Formula	Space group	System	Functional	Remark	Result	observed
trigonal Ge6SSe3Te2	P3m1, no. 156	-	PET-MAD-S 1.6 (machine-learned potential)	-	V/N 24.6 Å³/atom	-
rhombohedral InNiF6	R-3, no. 148	spins alternating (10-10) planes	DFT-PBEsol	-	V/N 12.5 Å³/atom	-
orthorhombic C4H12Si	Pnma, no. 62	at 6 GPa	DFT (LDA)	-	calculated energy band gap 6.23 eV	-
tetragonal magnesium titanium trioxide	I4/m, no. 87	-	SevenNet-0 (machine-learned potential)	-	stiffness matrix element C44 37.71 GPa; ν (Hill average) 0.232; longitudinal wave speed c_L in a polycrystal 5.538 km s⁻¹; shear sound speed (polycrystalline) 3.271 km s⁻¹; Debye temperature derived from elastic moduli 445.1 K	MgTiO3 (R-3): Debye temperature 687 K (from elastic constants, from the density and sound velocities measured by Liebermann); MgTiO3 (ilmenite structure, R-3): longitudinal speed of sound 8.38 km/s (polycrystal), transverse speed of sound 4.49 km/s (polycrystal)
tetragonal CdTaNi2	P4/mmm, no. 123	-	DFT-HSE06	-	V/N 14.9 Å³/atom	-
SrAuBi	P63/mmc	-	vdW-DF3-opt2	-	arithmetic mean of the Voigt and Reuss shear moduli 23.91 GPa; polycrystalline Young's modulus (Hill) 61.22 GPa; stiffness matrix element C11 111.4 GPa; stiffness matrix element C12 60.47 GPa; stiffness matrix element C13 18.78 GPa; stiffness matrix element C33 51.02 GPa	-
tetragonal Sc4TaNbCo6	I4/mmm, no. 139	-	DFT-r2SCAN	-	N(E) within ~0.4 eV of E_F 0.472 states/eV per atom; spin polarization near the Fermi level 62.94 %; arithmetic mean of the Voigt and Reuss shear moduli 72.37 GPa; polycrystalline Young's modulus (Hill) 182.7 GPa; stiffness matrix element C11 234.9 GPa; stiffness matrix element C12 82.16 GPa	-
tetragonal MgTaIr2	P4/mmm, no. 123	-	WC	-	N(E) within ~0.2 eV of E_F 0.693 states/eV per atom; mean Fermi velocity ⟨v_F⟩ 4.181 10⁵ m/s	-
orthorhombic TiW	Cmmm, no. 65	-	AM05	doubtful: it includes the strain energy of another functional's geometry	energy per atom referenced to the Fd-3m atomic arrangement 14.60 meV atom⁻¹	-
hexagonal EuPt	P6_3/mmc, no. 194	-	DFT-PBEsol	-	N(E) within ~0.2 eV of E_F 4.144 states/eV per atom; mean Fermi velocity ⟨v_F⟩ 0.592 10⁵ m/s; spin polarization near the Fermi level 90.92 %; arithmetic mean of the Voigt and Reuss shear moduli 29.41 GPa; polycrystalline Young's modulus (Hill) 78.66 GPa; stiffness matrix element C11 104.7 GPa	-
lakargiite (calcium zirconium trioxide)	-	at 8 GPa	DFT-r2SCAN	-	V/N 12.4 Å³/atom	CaZrO3 (Pnma) at ambient pressure: volume 12.87 Å³/atom (diffraction)
trigonal B6NP4As	P3m1, no. 156	-	PET-MAD-S 1.6 (machine-learned potential)	-	stiffness matrix element C44 122.1 GPa; ν (Hill average) 0.218; empirical-model Hv 18.03 GPa; longitudinal wave speed c_L in a polycrystal 9.793 km s⁻¹; shear sound speed (polycrystalline) 5.878 km s⁻¹; Debye temperature derived from elastic moduli 867.3 K	-
CoNi4Ag3	P4mm	+1.5% biaxial strain in the (100) plane	DFT-PBEsol	-	N(E) within ~0.2 eV of E_F 1.101 states/eV per atom; spin polarization near the Fermi level -66.85 %; highest spin magnetic moment among all atomic sites 1.787 μ_B; ΔE vs. the undeformed cell 2.939 meV atom⁻¹; average in-plane normal stress (+ tensile, − compressive) 2.407 GPa	-
Mn3CoGa4	P4/mmm	+2% biaxial strain in the (110) plane, other dimensions held	PBEsol+DMFT	-	largest lasting magnetic moment of any d shell in the paramagnetic regime 2.809 μ_B; largest equal-time local magnetic moment of any d shell 3.148 μ_B	-
hexagonal NbMnAl	P6_3/mmc, no. 194	spins alternating (11-20) planes	DFT-HSE06	-	calculated energy band gap 0.00 eV	-
orthorhombic Ti5Pt	Cmmm, no. 65	+2% uniaxial strain along [010]	DFT (LDA)	-	N(E) within ~0.2 eV of E_F 1.266 states/eV per atom	-
hexagonal ZnWN2	P6_3mc, no. 186	at 20 GPa	DFT-r2SCAN	-	lattice parameter along the a axis 2.854 Å; unit cell dimension c 11.29 Å; crystal density 11.55 g/cc; mean NN distance 1.947 Å; shortest center-to-vertex distance in the W coordination polyhedron 2.048 Å; maximum distance from W to its first-shell neighbors 2.124 Å	-
Cs2Na3Br5	C2/m	on the lattice of Rb2Na3Br5	DFT-r2SCAN	doubtful	m_h* (harmonic average over directions) 1.389 m0	-
Fe5CoNi2	I4/mmm	-	DFT-r2SCAN	-	magnetic moment 2.09 μB per atom	-
orthorhombic AgC4As3	Ima2, no. 46	-	DFT (LDA)	-	N(E) within ~0.4 eV of E_F 0.262 states/eV per atom	-
orthorhombic Ni3Ag3Ga2	Pmmm, no. 47	on the lattice of Ni3Cu3Ga2	DFT-PBEsol	-	N(E) within ~0.2 eV of E_F 0.375 states/eV per atom; arithmetic mean of the Voigt and Reuss shear moduli 100.7 GPa; polycrystalline Young's modulus (Hill) 275.2 GPa; ν (Hill average) 0.367; longitudinal wave speed c_L in a polycrystal 6.414 km s⁻¹; shear sound speed (polycrystalline) 2.942 km s⁻¹	-
tetragonal scheelite bismuth vanadium tetraoxide	I4_1/a, no. 88	-	DFT-r2SCAN	-	m_h* (harmonic average over directions) 1.175 m0	-
MnFe5PtCo	Amm2	-	GAM	-	calculated energy band gap 0.00 eV	-
Ta2WO8	Cm	-	rMGGAC	-	N(E) within ~0.4 eV of E_F 0.065 states/eV per atom	-